DFT results

Compound & Space group & Method & Remark & Formation energy [eV/atom] & experiment \\
\hline
SrAl2TiO6 & Imm2 & revTPSS & doubtful: it includes the strain energy of another functional's geometry & -2.94 & - \\
LaVSe4 & P2/m & PET-OMat-S (machine-learned potential) & doubtful: it includes the strain energy of another functional's geometry & -0.95 & - \\
Sn3GeTe8 & P2/m & PBE+D3(BJ) & - & -0.11 & - \\
Mn2Pd3Si2 & Pbam & PBE & - & -0.34 & - \\
Sm3Ni4Ge4 & I-43m & PBE & - & -0.63 & - \\
Cr7SbO12 & Cm & PBE+U & - & -2.11 & - \\
PtGe & P63/mmc & PBEsol & - & -0.46 & PtGe (Pnma): formation enthalpy = -90.79 kJ/mol (direct synthesis calorimetry) \\
L21 Ni2CuSn & - & PBE & - & -0.12 & - \\
Eu2Ag8As & Amm2 & PBE+U & - & -0.24 & - \\
Si5C3Ge2 & P3m1 & optB88-vdW & doubtful: it includes the strain energy of another functional's geometry & 0.14 & - \\
IrSe2 & P-3m1 & rev-vdW-DF2 & - & -0.22 & - \\
PbTiO3 & Amm2 & LDA & doubtful: it includes the strain energy of another functional's geometry & -2.58 & PbTiO3 (P4mm): formation enthalpy = -1191 kJ/mol (single crystal, 298 K, Knudsen effusion mass spectrometry with DSC heat capacities) \\